DFT results

GaAlN2 (C2/m); DFT (PBEsol); volume: 10.5 Å³ per atom
RbKAlF5 (Pmmm); HSE06 hybrid DFT; theoretical band gap: 8.45 eV
Ag2SbAlTe4 (I-4); PET-OMat-S (machine-learned potential) (remark: doubtful: the cell is unstable against strain in DFT); elastic constant C44: 5.50 GPa; Poisson's ratio (Hill average): 0.419; longitudinal speed of sound in a polycrystal: 2.957 km/s; transverse speed of sound in a polycrystal: 1.103 km/s; elastic Debye temperature: 114.2 K
ZrCu2Hg (Fm-3m); HSE12 (remark: without LO-TO splitting); highest zone-center phonon: 204 cm⁻¹
AuC2N3 (Cmcm), -2.4% biaxial strain in the (001) plane; GW (G0W0@PBE); theoretical band gap: 3.66 eV
Lu2SbTe (R3m), on the lattice of Y2SbTe; DFT (PBEsol); phonon-limited resistivity at 300 K: 63.7 μΩ cm
pyrochlore Lu2Ge2O7; r2SCAN meta-GGA; density: 8.531 g/cm³; mean distance to the nearest neighbour: 1.959 Å; lattice constant a: 9.815 Å; mean distance from the Ge site to its 6 nearest neighbours: 1.897 Å
LaAgCu4 (F-43m); HSE06 hybrid DFT; theoretical band gap: 0.00 eV
Cd4Bi (P-3m1), on the lattice of In4Bi; optB86b-vdW; theoretical band gap: 0.00 eV
Zn4Se3Te (Cm); r2SCAN meta-GGA; formation energy: -0.75 eV per atom
Nb, -0.75% uniaxial strain along [001]; vdW-DF2; density of states within about 0.2 eV of the Fermi level: 1.713 states/eV per atom; mean Fermi velocity: 5.034 10⁵ m/s; Drude plasma energy (mean over directions): 8.616 eV; Drude plasma energy (in the basal plane): 8.586 eV; Drude plasma energy (along c): 8.676 eV; resistivity times mean free path, ρλ (mean over directions): 4.107 10⁻¹⁶ Ω m²; vs observed: unstrained Nb (Im-3m): plasma energy = 7.91 eV (from infrared Drude fit, optical), plasma energy = 7.21 eV (from infrared Drude fit, optical), product of resistivity and mean free path = 3.72 10⁻¹⁶ Ω m² (the material constant of Mayadas et al.)
Sr2Ca4TeSeS4 (C2); r2SCAN meta-GGA; density: 3.481 g/cm³; mean distance to the nearest neighbour: 2.913 Å; lattice constant a: 7.324 Å; lattice constant b: 12.68 Å; lattice constant c: 7.319 Å; β of the conventional cell: 109.7 °